Calculated properties

With DFT (PBEsol), we obtain for thorium monosilicide (ThSi) [P6_3/mmc] (initial structure: NiAs type) a volume of 27.2 Å³ per atom. In experiments on ThSi (Pnma), the volume is 24.08 Å³/atom (diffraction).
Calculations on SrSiSb [R3] with PET-MAD-S 1.6 (machine-learned potential) yield a volume of 30.0 Å³ per atom.
With PBE+D3(BJ), we obtain for NbPt3S6Se2 [P2/m] (at 8 GPa) a volume of 16.6 Å³ per atom.
With PBE+D3(BJ), we obtain for Sb2GaP2As [P3m1] (remark: doubtful: it relaxed to a cell whose proportions differ from the given one's by over 8%) a volume of 27.1 Å³ per atom.
Calculations on BiSb3SeTe5 [Cm] with PET-MAD-S 1.6+D3(BJ) (machine-learned potential) yield a volume of 32.4 Å³ per atom.
Calculations on InAlS3 [R-3] with DFT (r2SCAN) yield a volume of 19.6 Å³ per atom.
With MACE-MPA-0 (machine-learned potential), we obtain for Ru5Pt3 [P-6m2] a volume of 14.6 Å³ per atom.
Calculations on ordered Ge0.75Si0.25 [P3m1] (+2.4% axial strain in the [11-20] direction) with DFT (PBEsol) yield a volume of 22.5 Å³ per atom.
With revTPSS, we obtain for ordered Sn0.6Ge0.4 [P4/mbm] (+1% axial strain in the [110] direction) a volume of 23.2 Å³ per atom.
Calculations on Al3B3N5As [Amm2] with DFT (PBE) yield a volume of 11.9 Å³ per atom.
With PBE+D4, we obtain for InGa3AlSb5 [Imm2] ((001)-plane biaxial strain: +1.2%) a volume of 30.6 Å³ per atom.
With DFT (PBE), we obtain for LaZn2GaAs [P4/nmm] a volume of 20.5 Å³ per atom.
With PET-OMat-S (machine-learned potential), we obtain for ErS [F-43m] (-1.5% biaxial strain in the (001) plane) a volume of 27.5 Å³ per atom. Experiment gives unstrained ErS (Fm-3m) a volume of 20.15 Å³/atom (diffraction).
With DFT (PBE), we obtain for Co10NiCu [P3m1] ((0001)-plane biaxial strain: +0.8%) a volume of 11.2 Å³ per atom.
With DFT (PBEsol), we obtain for CSi2 [Cm] a volume of 13.3 Å³ per atom.
With PET-OMat-S+D3(BJ) (machine-learned potential), we obtain for GaAlO3 [R3c] a volume of 9.2 Å³ per atom.